Comparing methods with experiment: volume

Eu2Au3In4 (P-62m)
- calculated, DFT (r2SCAN): 24.45 Å³/atom
- measured: 24.29 Å³/atom (diffraction)

Ba3SrNb2O9 (P63/mmc)
- calculated, DFT (r2SCAN): 16.61 Å³/atom
- calculated, r²SCAN+rVV10: 16.39 Å³/atom
- calculated, SevenNet-l3i5 (machine-learned potential): 17.3 Å³/atom
- calculated, DFT-PBE: 17.02 Å³/atom
- calculated, DFT-PBEsol: 16.32 Å³/atom
- measured: 16.33 Å³/atom (diffraction)

alpha-Zr2N2S
- calculated, DFT-PBEsol: 14.24 Å³/atom
- calculated, DFT (r2SCAN): 14.6 Å³/atom
- calculated, hybrid DFT (HSE06): 14.42 Å³/atom
- calculated, DFT-PBE: 14.69 Å³/atom
- calculated, DFT (LDA): 13.95 Å³/atom
- measured: 14.43 Å³/atom (diffraction)

Mn(SCN)2·4H2O (P21/c)
- calculated, r²SCAN+rVV10: 12.09 Å³/atom
- measured: 13.06 Å³/atom (diffraction)

Y2Cu2O5 (Pnma)
- calculated, DFT (r2SCAN): 13.73 Å³/atom
- calculated, hybrid DFT (HSE06): 13.81 Å³/atom
- calculated, r²SCAN+U: 13.78 Å³/atom
- measured: 13.77 Å³/atom (diffraction)

CeOCl (P4/nmm)
- calculated, DFT (r2SCAN): 19.05 Å³/atom
- calculated, DFT-PBE: 19.15 Å³/atom
- calculated, r²SCAN+rVV10: 18.74 Å³/atom
- calculated, MACE-MPA-0 (machine-learned potential): 18.79 Å³/atom
- calculated, r²SCAN+U: 19.12 Å³/atom
- measured: 19.08 Å³/atom (diffraction)

β-Mn2V2O7
- calculated, DFT-PBEsol: 12.02 Å³/atom
- calculated, DFT (LDA): 11.53 Å³/atom
- calculated, DFT-PBE: 12.63 Å³/atom
- calculated, DFT (r2SCAN): 12.39 Å³/atom
- calculated, hybrid DFT (HSE06): 12.86 Å³/atom
- measured: 12.85 Å³/atom (diffraction)

InRe4C14O14I3 (C2/c)
- calculated, r²SCAN+rVV10: 18.23 Å³/atom
- measured: 19.34 Å³/atom (diffraction)